At the WC level, MoPdGe in P4/nmm shows an E_form of -0.13 eV/atom.

According to r2SCAN+rVV10, rhombohedral TiCdSb2 in No. 160 (remark: doubtful: it includes the strain energy of another functional's geometry) has an E_form of 0.09 eV/atom.

At the GGA-PBEsol level, tetragonal WTiLi2O6 in No. 83 shows an E_form of -2.44 eV/atom.

According to PET-OMat-S (machine-learned potential), cubic Ag2Mg3Te4 in No. 215 has an E_form of -0.59 eV/atom.

According to GGA-PBE, trigonal Nb5TaN6 in No. 156 has an E_form of -0.78 eV/atom.

At the DFT-LDA level, AgAsSe2 in P4/mmm shows an E_form of -0.05 eV/atom. When AgAsSe2 (phase not stated) is measured, the formation enthalpy is -54.4 kJ/mol (298 K, EMF).

According to GGA-PBE, orthorhombic Nb2GeS in No. 44 (remark: doubtful: it includes the strain energy of another functional's geometry) has an E_form of -0.66 eV/atom.

At the r2SCAN+rVV10 level, orthorhombic zirconium(IV) silicate in No. 18 (remark: doubtful: it includes the strain energy of another functional's geometry) shows an E_form of -3.19 eV/atom. In experiments on ZrSiO4 (phase not stated), the formation enthalpy is -2033.4 kJ/mol, or -3.5125 eV/atom (298 K).

At the GGA-PBEsol level, InGa2Sb3 in Imm2 (remark: doubtful: it includes the strain energy of another functional's geometry) shows an E_form of -0.08 eV/atom.

At the SCAN level, Sn2CTe6 in C222 (remark: doubtful: it includes the strain energy of another functional's geometry) shows an E_form of 0.50 eV/atom.

At the GGA-PBEsol level, orthorhombic MnNbB2 in No. 38 shows an E_form of -0.58 eV/atom.

At the GGA-PBEsol level, La2ScTl9 in P-3m1 shows an E_form of -0.32 eV/atom.

According to r2SCAN meta-GGA, rhombohedral GaAuC2O6 in No. 148 (remark: doubtful: it includes the strain energy of another functional's geometry) has an E_form of -1.23 eV/atom.

According to GGA-PBEsol, titanium(III) nitride has an E_form of -1.98 eV/atom. Experiment gives it a formation enthalpy of -338 kJ/mol (cubic, 298 K).

At the r2SCAN meta-GGA level, tetragonal ZrAl2BaO6 in No. 123 shows an E_form of -3.22 eV/atom.

According to DFT-LDA, trigonal InB2As3 in No. 164 has an E_form of 0.26 eV/atom.

According to MACE-MPA-0+D3(BJ) (machine-learned potential), Sc2InAl2N5 in R3m has an E_form of -1.28 eV/atom.

At the GGA-PBEsol level, In3BP4 in R3m shows an E_form of 0.06 eV/atom.

According to TPSS, tetragonal SnCd4S3Te2 in No. 107 (remark: doubtful: it includes the strain energy of another functional's geometry) has an E_form of -0.37 eV/atom.

At the PET-MAD-S 1.6+D3(BJ) (machine-learned potential) level, tetragonal ordered Al0.5Sc0.25In0.25N in No. 119 shows an E_form of -1.21 eV/atom.

According to GGA-PBE, monoclinic Ta2ScLuO8 in No. 3 (remark: doubtful: it includes the strain energy of another functional's geometry) has an E_form of -3.23 eV/atom.

According to GGA-PBEsol, TiZrO4 in Cmmm has an E_form of -3.28 eV/atom. Experimentally, TiZrO4 (alloy, Pbcn) has a formation enthalpy of -2024 kJ/mol (298 K, oxide-melt solution calorimetry).

According to r2SCAN meta-GGA, cubic CdLi2Sb in No. 225 has an E_form of -0.44 eV/atom.

According to MACE-MPA-0 (machine-learned potential), orthorhombic Nb2Hf2ZrN5 in No. 44 has an E_form of -1.49 eV/atom.

At the SevenNet-0 (machine-learned potential) level, cubic AlCoMnTa in No. 216 shows an E_form of -0.43 eV/atom.

At the SevenNet-l3i5 (machine-learned potential) level, tetragonal MoTiN in No. 109 shows an E_form of -0.92 eV/atom.

At the LAK level, Ba3HfZr2O9 in P4/mmm (remark: doubtful: it includes the strain energy of another functional's geometry) shows an E_form of -3.70 eV/atom.

According to MACE-MPA-0 (machine-learned potential), tetragonal NiZrSi2 in No. 123 has an E_form of -0.48 eV/atom.

According to GGA-PBEsol, dinickel orthosilicate spinel (ferromagnetically ordered) (remark: doubtful: it includes the strain energy of another functional's geometry) has an E_form of -1.50 eV/atom. Measurements on Ni2SiO4 (spinel, Fd-3m) find a formation enthalpy of -328 kcal/mol (298 K).

At the DFT-LDA level, monoclinic IrCoSc2O6 in No. 12 (remark: doubtful: it includes the strain energy of another functional's geometry) shows an E_form of -2.39 eV/atom.

According to GGA-PBEsol, orthorhombic lead metastannate in No. 29 has an E_form of -1.49 eV/atom.

At the r2SCAN meta-GGA level, tetragonal VTaO5 in No. 107 (remark: doubtful: it includes the strain energy of another functional's geometry) shows an E_form of -2.58 eV/atom.